Calculated properties

Crystal & Symmetry & Case & expt. & Theory & Remark & Result \\
\hline
NiPtFe2N & P4/mmm & at p = 10 GPa & - & r2SCAN & - & transverse speed of sound in a polycrystal 2.783 km/s; elastic Debye temperature 421.4 K \\
AlHfZr4N6 & C2/m & - & - & PBEsol & without LO-TO splitting & highest zone-center phonon frequency 762 cm-1 \\
Zn2Hg4PbCdTe8 & Cm & - & - & PET-OMat-S (machine-learned potential) & - & volume 35.4 Å³/atom \\
lanthanum disilicate & C2/m & in the Gd2Si2O7 lattice & - & HSE12 & - & theoretical band gap 7.01 eV \\
GdAuOSe & P4/nmm & - & - & PBEsol & - & formation energy -1.85 eV/atom \\
Co2Ni3 & Immm & - & - & BEEF-vdW & - & density of states within about 0.2 eV of the Fermi level 1.085 states/eV per atom; spin polarisation near the Fermi level -73.61 %; largest spin moment on one atom 1.704 μB \\
Bi4Rh3CoP4 & P1 & ε_biax = -3% in the (100) plane & - & PBEsol & - & volume 18.0 Å³/atom \\
ordered Ga2.5Al0.5BN4 & P3m1 & at p = 3 GPa & - & HSE06 & - & volume 9.8 Å³/atom \\
trigonal barium disilicide & P-3m1 & -1.6% uniaxial deformation along [11-20] & BaSi2 (high-pressure form, EuGe2 type, P-3m1): density 4.26 g/cm³; unstrained BaSi2 (P-3m1): a = 4.065, c = 5.347 Å (polycrystal, powder XRD) & r2SCAN & - & lattice constant a 4.053 Å; lattice constant c 5.396 Å; density 4.232 g/cm³; mean distance to the nearest neighbour 2.717 Å; shortest distance from Si to its first shell of neighbours 2.421 Å; longest distance from Si to its first shell of neighbours 2.439 Å \\
Pb3Y & Pm-3m & - & - & LAK & doubtful & density of states within about 0.2 eV of the Fermi level 0.558 states/eV per atom; mean Fermi velocity 5.973 10⁵ m/s \\
HgTe & P63/mmc & at 0.5 GPa & HgTe (phase not stated) at ambient pressure: band gap 0.0 eV (zero-gap material) & HISS & doubtful: it relaxed to a cell whose proportions differ from the given one's by over 8% & theoretical band gap 0.00 eV \\
rocksalt tantalum monocarbide & - & ε_biax = -2.4% in the (111) plane & - & HSE06 & - & theoretical band gap 0.00 eV \\
Ag2ScMg & P4/mmm & - & - & PBEsol & - & formation energy -0.28 eV/atom \\
Al6CuNi3 & P3m1 & sheared by +0.75% between the [1-100] and [0001] axes & - & PBEsol & - & density of states within about 0.2 eV of the Fermi level 0.235 states/eV per atom; energy relative to the unstrained cell 0.220 meV/atom; shear stress 0.679 GPa \\
wolframite InTaO4 & P2/c & +2% biaxial strain in the (010) plane & - & HSE06+BSE & - & binding energy of the lowest direct exciton 0.497 eV; reflectance at 589 nm 14.89 %; refractive index at 589 nm 2.256 \\
indium gallium zinc oxide & Imma & - & - & SevenNet-l3i5 (machine-learned potential) & - & formation energy -1.62 eV/atom \\
PdCu5 & P4/mmm & - & - & PET-OMat-S (machine-learned potential) & - & shear modulus (Hill average) 42.72 GPa; Young's modulus (Hill average) 116.8 GPa; elastic constant C11 198.7 GPa; elastic constant C12 104.4 GPa; elastic constant C13 140.8 GPa; elastic constant C33 154.0 GPa \\
ordered InSe0.5S0.5 & P-3m1 & - & - & r2SCAN+D3(BJ) & without LO-TO splitting & highest zone-center phonon frequency 282 cm-1 \\
CrAg7 & I4/mmm & - & - & PBEsol & not the ground state & density 10.11 g/cm³; mean distance to the nearest neighbour 2.855 Å; lattice constant a 5.710 Å; lattice constant c 8.129 Å; mean distance from the Cr site to its 12 nearest neighbours 2.861 Å \\
CuRbSi2 & P4_2/mmc & - & - & AM05 & - & theoretical smallest direct gap 0.585 eV \\
NiIr5 & Cmmm & - & - & SevenNet-l3i5 (machine-learned potential) & - & formation energy 0.00 eV/atom \\
FeSc2Mg & P4/mmm & ε_biax = -1% in the (001) plane & - & PBEsol & - & volume 18.7 Å³/atom \\
hexagonal lithium peroxide & P6_3/mmc & -0.75% uniaxial deformation along [1-100] & - & AM05 & - & mean electron effective mass 0.89 m_e \\
C3H6N8 & P-1 & at p = 0.5 GPa & - & HSE06+D3(BJ) & - & mean electron effective mass 3.77 m_e \\